Computed values

Ge2SSe (space group Pmm2)
functional: DFT-PBE
minimum optical phonon frequency ω<sub>min</sub> at the Γ point (imaginary modes negative): -97.41 cm⁻¹

ZrVCu<sub>6</sub> (space group Pmm2)
functional: DFT-PBE
N(E) within ~0.2 eV of E<sub>F</sub>: 0.577 states/eV per atom

PbCdO<sub>2</sub> (space group C2/m)
functional: HSE06@PBE
computed VBM–CBM gap: 2.08 eV

SrFe<sub>4</sub>O<sub>7</sub> (space group C2/c)
functional: PBE+U
computed lowest unoccupied minus highest occupied band energy on the Brillouin-zone sampling grid (can exceed the band gap, 0 if smaller than 0.1 eV): 3.11 eV

MnBiSbTe<sub>4</sub>, ultrathin sheet
functional: SCAN
conduction band minimum below the vacuum level: 4.18 eV

WMo<sub>2</sub>Pt<sub>6</sub> (space group C2/m)
functional: DFT-PBEsol
V/N: 14.9 Å3/atom

RuW<sub>2</sub>NbO<sub>8</sub> (space group Cmmm), under uniaxial strain of +4.5% in the [001] direction, other dimensions fixed
functional: DFT-PBEsol
strain energy: 24.26 meV atom⁻¹
uniaxial stress (tension positive): 15.62 GPa

MgMnAlO<sub>4</sub> (space group Imma)
functional: PBE+U
magnetic moment: 0.00 Bohr magnetons per atom

ZrSSe, ultrathin sheet
functional: HSE06@PBE
remark: doubtful
conduction band minimum below the vacuum level: 4.71 eV

molybdenum (Mo)
functional: RPBE
elastic tensor component C<sub>44</sub>: 102.9 GPa
experiment: C44 108 GPa (single crystal)

CaCdSi<sub>2</sub>O<sub>6</sub> (space group C2/c)
functional: DFT-r2SCAN
density: 4.147 g cm⁻³
mean nearest-neighbor separation: 1.743 Å
lattice parameter a: 10.09 Å
b lattice parameter: 9.430 Å
c-axis lattice parameter: 5.275 Å
interaxial angle β in the conventional cell: 103.4 deg

B<sub>2</sub>NP (space group R3m)
functional: rSCAN
harmonic average of the effective mass of holes over crystal directions: 0.288 m_0

Pt4Pd (space group C2/m), +1% biaxial strain in the (001) plane
functional: DFT-PBE
V/N: 15.7 Å3/atom

CdZnO2 (space group Pmc21), +1% uniaxial strain along [001]
functional: DFT-PBE
remark: doubtful: the gap is so narrow that the bands may be crossed or inverted
computed minimum direct band gap: 0.122 eV

Al<sub>8</sub>NAs<sub>4</sub>Sb<sub>3</sub> (space group P3m1)
functional: DFT (LDA)
computed VBM–CBM gap: 0.00 eV

diberyllium carbide (Be<sub>2</sub>C) (space group Fm-3m), under uniaxial strain of +1.5% in the [110] direction
functional: DFT-PBE
V/N: 6.9 Å3/atom
experiment: unstrained Be2C (Fm-3m): volume 6.77 Å³/atom (diffraction)

W4SeTe7 (space group Pm)
functional: PBE+D3(BJ)
V/N: 24.2 Å3/atom

InAlN<sub>2</sub> (space group P-6m2)
functional: DFT (LDA)
enthalpy of formation: -0.62 eV/atom

dicalcium germanate (Ca<sub>2</sub>GeO<sub>4</sub>) (space group P6<sub>3</sub>mc)
functional: MACE-MPA-0 (machine-learned potential)
enthalpy of formation: -2.44 eV/atom

MnFe<sub>2</sub>Pd<sub>4</sub>Pt<sub>5</sub> (space group Pmm2), under uniaxial strain of +2% in the [010] direction
functional: DFT-PBEsol
V/N: 14.3 Å3/atom

PbGePBi (space group R3m)
functional: DFT-PBE
density: 6.742 g cm⁻³
mean nearest-neighbor separation: 2.728 Å
lattice parameter a: 4.665 Å
Ge-site bond length averaged over the 4 nearest neighbours: 2.736 Å

TiPt<sub>7</sub>Si<sub>5</sub>Ge<sub>3</sub> (space group Pm), under uniaxial strain of +2.25% in the [100] direction
functional: DFT-PBE
N(E) within ~0.4 eV of E<sub>F</sub>: 0.415 states/eV per atom

In<sub>8</sub>SeS<sub>4</sub>Te<sub>3</sub> (space group Cmm2)
functional: DFT-PBEsol
enthalpy of formation: -0.35 eV/atom

w-BN (space group P63mc), +1.5% biaxial strain in the (10-10) plane
functional: HSE06+D3(BJ)
computed VBM–CBM gap: 6.49 eV
experiment: unstrained BN (phase not stated): band gap 5.9 eV (298 K)